Simulation summary

| formula | symmetry | case | theory | remark | calculated band gap [eV] | expt. |
|---|---|---|---|---|---|---|
| CClN | Pmmn | at 6 GPa | rMGGAC | - | 5.7 | - |
| LiO$_{4}$RbZn$_{3}$ | Cm, No. 8 | - | HSE12s | - | 3.8 | - |
| HfO$_{6}$Sr$_{2}$Zr | Cm, No. 8 | - | GGA-PBEsol | - | 3.7 | - |
| cubic AlCs$_{2}$F$_{6}$Na | Fm$\bar{3}$m, No. 225 | (001) plane strained biaxially by -1% | GGA-PBEsol | - | 7.0 | - |
| Ni4SeO3 | I-42m | - | HISS | doubtful | 3.1 | - |
| RuTeTi | F$\bar{4}$3m, No. 216 | - | GGA-PBEsol | - | 0.7 | - |
| BrCl$_{2}$I | P$\bar{1}$, No. 2 | at 2 GPa | HSE06+D3 | - | 2.4 | - |
| NiCu4Sn | F-43m | - | HSE | - | 0.0 | - |
| MnO$_{3}$Si | Pmma, No. 51 | at the lattice parameters of CuSiO$_{3}$ | HSE | - | 2.8 | - |
| ordered InP$_{0.25}$Sb$_{0.75}$ | R3m, No. 160 | (0001) plane strained biaxially by -4.5% | HSE | - | 0.0 | - |
| AuF$_{6}$Li | R$\bar{3}$, No. 148 | - | PBE0 | - | 5.0 | - |
| InRu$_{2}$Y$_{3}$ | P4/mmm, No. 123 | (110) plane strained biaxially by -1% | PBEsol+DMFT | - | 0.0 | - |
| Ag$_{3}$PtTa$_{2}$ | R$\bar{3}$m, No. 166 | - | LDA | - | 0.0 | - |
| InAl3P2Sb2 | Cmm2 | - | GW (G0W0@HSE06) | - | 1.3 | - |
| MgNb$_{2}$O$_{6}$ | C2/m, No. 12 | at the lattice parameters of MgV$_{2}$O$_{6}$ | HSE | - | 5.5 | unstrained MgNb2O6 (Pbcn): optical gap 4.2 eV (single crystal, 15 K, optical absorption edge) |
| TaIr | Cmcm | - | rSCAN | - | 0.0 | - |
| MgGeAs2 | I-42d | - | HSE | - | 1.5 | - |
| AlCo$_{3}$W$_{2}$ | Cmmm, No. 65 | biaxially strained by -3.6% in the (001) plane, cell otherwise fixed | TM | - | 0.0 | - |
| Ta4AuSiC2 | P-6m2 | - | GGA-PBEsol | - | 0.0 | - |
| Ag$_{3}$Br$_{5}$Na$_{2}$ | C2/m, No. 12 | - | GGA-PBEsol | - | 1.3 | - |
| Ca3SnSe4 | Pm-3m | - | PBE0-1/3 | - | 1.7 | - |
| Zr2TiCu | P4/mmm | - | TASK | - | 0.0 | - |
| Cu$_{4}$InLu | F$\bar{4}$3m, No. 216 | (001) plane strained biaxially by +3.6% | HSE | - | 0.0 | - |
| BiCa$_{3}$N | P6$_{3}$/mmc, No. 194 | - | evGW@r2SCAN | - | 0.9 | - |
| Ba$_{2}$Cu$_{3}$Ga | Pmm2, No. 25 | - | r²SCAN | - | 0.0 | - |
| GaN$_{3}$Sc$_{2}$ | Pmmm, No. 47 | - | HSE | - | 1.7 | - |
| TaW3 | Immm | +2% biaxial strain in the (001) plane | HSE | - | 0.0 | - |
| Ni$_{4}$Sb$_{4}$Ti$_{2}$Zr | I$\bar{4}$2m, No. 121 | shear strain of +1.5% between the [100] and [001] directions | HSE | - | 0.9 | - |
| BeCaSe$_{2}$ | Cm, No. 8 | - | HSE | - | 2.8 | - |
| CsRbK2Se2 | P4mm | - | DD-RSH-CAM | - | 3.9 | - |
| AlCuO$_{4}$Si | Imma, No. 74 | - | LAK | - | 0.8 | - |
| BiLaO$_{2}$Se | P2$_{1}$/m, No. 11 | uniaxially strained by +3% along [001] | DD-r2SCANH | - | 3.3 | - |